Crystal & Symmetry & measured & Method & EPC constant λ \\
\hline
PaAsO & No. 129 & - & linear response in PBEsol & 0.15 \\
Ti$_{2}$InC & No. 194 & - & linear response in PBEsol & 0.13 \\
ThHfSn & P4/nmm & - & linear response in PBEsol & 0.31 \\
Y5GaAl2Si7 & P-6m2 & - & linear response in PBEsol & 0.63 \\
NaLaCu$_{2}$Sb$_{2}$ & No. 187 & - & linear response in PBEsol & 0.25 \\
BaAg$_{2}$ & No. 191 & - & linear response in PBEsol & 0.23 \\
LiLu$_{2}$In & No. 225 & - & linear response in PBEsol & 0.12 \\
ZrRe$_{2}$ & No. 227 & ZrRe2 (hexagonal C14 Laves (MgZn2-type), P63/mmc): electron–phonon coupling constant = 0.69 (by McMillan's formula, heat capacity and Tc with McMillan inversion) & linear response in r2SCAN & 1.57 \\
Nb$_{2}$CuZn$_{3}$ & No. 166 & - & linear response in r2SCAN & 0.36 \\
Sn4As3 & R-3m & - & linear response in r2SCAN & 0.50 \\
NaSrAu$_{4}$ & No. 216 & - & linear response in PBEsol & 0.33 \\
RhHg2 & P4/mmm & - & linear response in PBEsol & 0.14 \\
ScNi$_{2}$Si$_{2}$ & No. 139 & - & linear response in PBEsol & 0.33 \\
BaLa$_{3}$Bi$_{4}$ & No. 221 & - & linear response in PBEsol & 0.29 \\
RaPdAs$_{2}$ & No. 63 & - & linear response in PBEsol & 0.47 \\
HfRhGe & No. 189 & electron–phonon coupling constant = 0.49 (single crystal, by McMillan's formula, McMillan formula from measured Tc and Debye temperature) & linear response in r2SCAN & 0.72 \\